Calculated properties

trigonal SnGeSSe3 (P3m1, no. 156) | TASK | hole mass (harmonic mean over directions): 0.471 m_e
TiO2(B), uniaxial strain ε = -1% along [010] | DFT-PBE | calculated smallest direct gap: 2.930 eV [lab value: unstrained TiO2 (anatase, I41/amd): smallest direct gap = 3.5 eV]
empressite (AgTe) | PET-OMat-S (machine-learned potential) | volume: 26.8 Å³ per atom [lab value: volume = 25.74 Å³/atom (diffraction)]
monoclinic ZnCd3MgTe5 (Cm, no. 8) | DFT-PBEsol | formation energy: -0.46 eV per atom
orthorhombic GeVCSn (Pmm2, no. 25) | DFT-PBE | density of states within about 0.2 eV of the Fermi level: 0.639 states/eV per atom | mean Fermi velocity: 3.672 10⁵ m/s
In2SeS, sheet, -1.2% biaxial strain in its plane | r2SCAN+D4 (remark: doubtful) | ionization potential: 6.57 eV
rhombohedral PtTe (R-3m, no. 166), uniaxial strain ε = +1% along [1-100] | DFT (LDA) | volume: 22.3 Å³ per atom [lab value: unstrained PtTe (R-3m): volume = 22.65 Å³/atom (diffraction)]
tetragonal Ga5CoTi (P4/mmm, no. 123) | DFT-PBE | lattice constant a: 4.087 Å | lattice constant c: 6.520 Å | density: 6.945 g/cm³ | mean distance to the nearest neighbour: 2.544 Å | shortest distance from Ga to its first shell of neighbours: 2.435 Å | longest distance from Ga to its first shell of neighbours: 2.890 Å
NaO (P4/mmm) | r2SCAN+rVV10 | density of states within about 0.4 eV of the Fermi level: 0.448 states/eV per atom
trigonal GaInP2 (P3m1, no. 156), uniaxial strain ε = +1% along [0001] | CHGNet 0.3.0 (machine-learned potential) | volume: 23.1 Å³ per atom
trigonal Zn3Cd2Mg3O8 (P3m1, no. 156), uniaxial strain ε = +3% along [1-100] | DFT-PBE | mean transverse strain: -1.004 %
trigonal Pb6O (P-31c, no. 163), -1% (0001) biaxial strain | MACE-MPA-0 (machine-learned potential) | energy relative to the unstrained cell: 0.832 meV/atom | mean in-plane stress, positive in tension: -0.488 GPa
orthorhombic ZnCd2S3 (Imm2, no. 44) | DFT-PBEsol | mean electron effective mass: 0.13 electron masses
cubic GeTe (Fm-3m, no. 225) | DFT-PBEsol | volume: 25.8 Å³ per atom [lab value: volume = 26.81 Å³/atom (diffraction)]
tetragonal Zn4Mn3Cr (P4/mmm, no. 123) | DFT-PBE (remark: not the ground state) | net magnetic moment: 1.43 μB per atom
monoclinic W6Nb (C2/m, no. 12), +2% (001) biaxial strain | DFT-PBE | density of states within about 0.2 eV of the Fermi level: 0.381 states/eV per atom | energy relative to the unstrained cell: 18.61 meV/atom | mean in-plane stress, positive in tension: 9.144 GPa
orthorhombic Al3InTi4 (Cmmm, no. 65) | DFT (r2SCAN) | density: 4.788 g/cm³ | mean distance to the nearest neighbour: 2.803 Å | lattice constant a: 5.707 Å | lattice constant b: 11.41 Å | lattice constant c: 4.126 Å | mean distance from the In site to its 12 nearest neighbours: 2.902 Å
tetragonal Zn5S4Se (I-4m2, no. 119), -1.2% (001) biaxial strain | mBJ | calculated smallest direct gap: 3.374 eV
rhombohedral IrMo3O8 (R-3, no. 148), -2.4% (0001) biaxial strain | PET-OMat-S (machine-learned potential) | volume: 10.4 Å³ per atom
ScAuGe (P63mc), at 10 GPa | DFT-PBE (remark: doubtful) | density of states within about 0.2 eV of the Fermi level: 0.192 states/eV per atom
monoclinic TiZrHfSiO8 (P2, no. 3), +2% (100) biaxial strain | hybrid DFT (HSE06) | calculated smallest direct gap: 4.228 eV
orthorhombic Ni8CoFe3 (Pmmm, no. 47), -1.2% (001) biaxial strain | MEAM (force field) | energy relative to the unstrained cell: 3.018 meV/atom | mean in-plane stress, positive in tension: -3.644 GPa
trigonal Mn2GdSb2 (P-3m1, no. 164) | DFT (r2SCAN) | density of states at the Fermi level: 0.544 states/eV per atom | spin polarisation near the Fermi level: -84.88 % | largest spin moment on one atom: 6.824 μB
orthorhombic Co2VHfSi2 (Pmc2_1, no. 26) | SevenNet-0 (machine-learned potential) | formation energy: -0.75 eV per atom